Computed values

When PdAuIn2 [P-3m1] is calculated with MACE-MPA-0 (machine-learned potential), the shear modulus (Hill average) is 13.74 GPa, the Young's modulus (Hill average) is 38.80 GPa, the elastic constant C11 is 76.68 GPa, the elastic constant C12 is 69.82 GPa, the elastic constant C13 is 58.67 GPa and the elastic constant C33 is 149.3 GPa.
When C8H12O4 [#2] is calculated with PET-OMat-S+D3(BJ) (machine-learned potential), the volume is 7.9 Å³/atom. Experimentally, it has a volume of 8.83 Å³/atom (296 K, diffraction).